{"formula": "Sc2PS", "sg": "R-3m", "xc": "r2SCAN+rVV10", "volume [Å³/atom]": 18}
{"formula": "tetragonal SrPt3B", "sg": "P4mm, No. 99", "xc": "r²SCAN", "volume [Å³/atom]": 17}
{"formula": "hexagonal RaCu2", "sg": "P6/mmm, No. 191", "xc": "r²SCAN", "volume [Å³/atom]": 26}
{"formula": "cubic Pt2Al3Si", "sg": "Pn-3m, No. 224", "xc": "r²SCAN", "volume [Å³/atom]": 17}
{"formula": "half-Heusler YNiSb", "measured": "volume = 20.96 Å³/atom (diffraction)", "xc": "r²SCAN", "volume [Å³/atom]": 21}
{"formula": "monoclinic BaS2", "sg": "C2/c, No. 15", "measured": "volume = 29.04 Å³/atom (diffraction)", "xc": "r2SCAN+rVV10", "volume [Å³/atom]": 29}
{"formula": "tetragonal Zr2TiMoSb2", "sg": "P-4m2, No. 115", "xc": "r²SCAN", "volume [Å³/atom]": 20}
{"formula": "monoclinic Pb3O2(SeO4)", "sg": "P21/m, No. 11", "xc": "r2SCAN+rVV10", "volume [Å³/atom]": 17}
{"formula": "monoclinic Sr2NbN3", "sg": "C2/c, No. 15", "xc": "r2SCAN+rVV10", "volume [Å³/atom]": 17}
{"formula": "orthorhombic Bi2MoO6", "sg": "Aea2, No. 41", "measured": "Bi2MoO6 (Pca21): volume = 13.62 Å³/atom (diffraction)", "xc": "r2SCAN+rVV10", "volume [Å³/atom]": 14}
{"formula": "cubic IrPtP", "sg": "F-43m, No. 216", "xc": "GGA-PBEsol", "volume [Å³/atom]": 15}
{"formula": "monoclinic V3Ni4P4", "sg": "Pm, No. 6", "xc": "r²SCAN", "volume [Å³/atom]": 12}
{"formula": "monoclinic Tl4Al3Ge3O12Cl", "sg": "P21, No. 4", "xc": "r²SCAN", "volume [Å³/atom]": 18}
{"formula": "BaIr", "sg": "P63/mmc", "xc": "r2SCAN+rVV10", "volume [Å³/atom]": 30}
{"formula": "trigonal PbIn2Zr2S4", "sg": "P-3m1, No. 164", "xc": "GGA-PBEsol", "volume [Å³/atom]": 24}
{"formula": "hexagonal BaGe5", "sg": "P6/mmm, No. 191", "measured": "BaGe5 (Imma): volume = 23.24 Å³/atom (293 K, diffraction)", "xc": "r²SCAN", "volume [Å³/atom]": 23}